First-principles data

We ran PBEsol on ordered Hf₀.₅Zr₁.₅C (#164) and found that its shear modulus is 57.4 GPa and its Young's modulus is 149 GPa.
When beta-GaO(OH) (Pmn21) is calculated with r2SCAN, the shear modulus is 101 GPa and the Young's modulus is 249 GPa.
We ran r2SCAN on C14 MgCo2 (P63/mmc) and found that its shear modulus is 55 GPa and its Young's modulus is 143 GPa.
When HfSbTe (#71) is calculated with r2SCAN+rVV10, the shear modulus is 57 GPa and the Young's modulus is 139 GPa.
When Rb2KMg3H9 (R-3m) is calculated with r2SCAN, the shear modulus is 20 GPa and the Young's modulus is 49 GPa.
When tetragonal LaC2 (I4/mmm) is calculated with r2SCAN, the shear modulus is 39 GPa and the Young's modulus is 103 GPa.
We ran r2SCAN+U on popovite (As₂Cu₅O₁₀) and found that its shear modulus is 41 GPa and its Young's modulus is 101 GPa.
We ran r2SCAN+rVV10 on Br₂Hg₃Te₂ (#199) and found that its shear modulus is 6 GPa and its Young's modulus is 17 GPa.
When GeIr₃ (#140) is calculated with r2SCAN, the shear modulus is 118 GPa and the Young's modulus is 313 GPa.
We ran r2SCAN+rVV10 on NdSb (Fm-3m) and found that its shear modulus is 37.6 GPa and its Young's modulus is 93.7 GPa.
When Ti4VN4 (I4/m) is calculated with r2SCAN, the shear modulus is 155 GPa and the Young's modulus is 378 GPa.
We ran r2SCAN on B2 ScPt (Pm-3m) and found that its shear modulus is 45 GPa and its Young's modulus is 122 GPa.
When Sc3PtAl3Si2 (P-62m) is calculated with r2SCAN, the shear modulus is 80 GPa and the Young's modulus is 197 GPa.
We ran r2SCAN on Ge₂LaRh (#63) and found that its shear modulus is 43 GPa and its Young's modulus is 113 GPa.
When β-Ga2Se3 (Cc) is calculated with r2SCAN+rVV10, the shear modulus is 25 GPa and the Young's modulus is 61 GPa. Measurements on Ga2Se3 (F-43m) find a Young's modulus of 60.5 GPa (Berkovich nanoindentation).
We ran r2SCAN on AuIn2 (Fm-3m) and found that its shear modulus is 23 GPa and its Young's modulus is 61 GPa.
When CoO₆Pt₃ (#65) is calculated with r2SCAN, the shear modulus is 81 GPa and the Young's modulus is 216 GPa.
We ran r2SCAN+rVV10 on chalcopyrite copper aluminum ditelluride and found that its shear modulus is 27 GPa and its Young's modulus is 70 GPa.
When Se₄SiZn₂ (#82) is calculated with r2SCAN, the shear modulus is 28 GPa and the Young's modulus is 70 GPa.
When Mn₃Nb₂Ni (#194) is calculated with r2SCAN, the shear modulus is 94 GPa and the Young's modulus is 228 GPa.
We ran r2SCAN on CoFe₃Ga (#8) and found that its shear modulus is 79 GPa and its Young's modulus is 203 GPa.
When A-site-ordered perovskite Al₄Mn₃O₁₂Y is calculated with r2SCAN+U, the shear modulus is 149 GPa and the Young's modulus is 368 GPa.
We ran r2SCAN on Fe4AlSn (F-43m) and found that its shear modulus is 67 GPa and its Young's modulus is 171 GPa.
We ran r2SCAN on AlCo₄Mn₃ (#229) and found that its shear modulus is 124 GPa and its Young's modulus is 309 GPa.